{"formula": "rhombohedral MgZn4SeTe4", "sg": "R3m", "case": "at 2 GPa", "xc": "DD-RSH-CAM", "theoretical bandgap energy [eV]": 2.18}
{"formula": "cubic Mg3FeO4", "sg": "Pm-3m", "xc": "PBEsol+SOC", "remark": "not the ground state", "theoretical bandgap energy [eV]": 0.00}
{"formula": "hexagonal CsScTe2", "sg": "P63/mmc", "xc": "DFT-HSE06", "theoretical bandgap energy [eV]": 1.65}
{"formula": "Hg3ZnTe4", "sg": "Amm2", "case": "at 1 GPa", "xc": "SOGGA11", "theoretical bandgap energy [eV]": 0.45}
{"formula": "B11 TiCu", "case": "biaxially strained by -1.5% in the (110) plane", "xc": "DFT-HSE06", "theoretical bandgap energy [eV]": 0.00}
{"formula": "monoclinic Cs2CaCd2S4", "sg": "C2/m", "xc": "DFT-HSE06", "theoretical bandgap energy [eV]": 3.00}
{"formula": "ZrPdSn", "sg": "F-43m", "case": "+1% biaxial strain in the (111) plane", "xc": "DFT-HSE06", "theoretical bandgap energy [eV]": 0.58}
{"formula": "orthorhombic InGa4As2Sb3", "sg": "Imm2", "case": "biaxially strained by -1% in the (001) plane", "xc": "PBEsol+D3(BJ)", "theoretical bandgap energy [eV]": 0.00}
{"formula": "monoclinic La2Rh2Ag", "sg": "P2/m", "xc": "HSE12s", "theoretical bandgap energy [eV]": 0.00}
{"formula": "tetragonal yttrium oxytelluride", "sg": "I4/mmm", "case": "biaxially strained by -0.8% in the (110) plane", "xc": "DFT-PBEsol", "theoretical bandgap energy [eV]": 1.02}
{"formula": "rhombohedral InGaSSe2", "sg": "R3m", "xc": "DFT (LDA)", "theoretical bandgap energy [eV]": 0.40}
{"formula": "MgTe", "sg": "F-43m", "xc": "DD-r2SCANH", "theoretical bandgap energy [eV]": 3.93, "experiment": "band gap 3.6 eV"}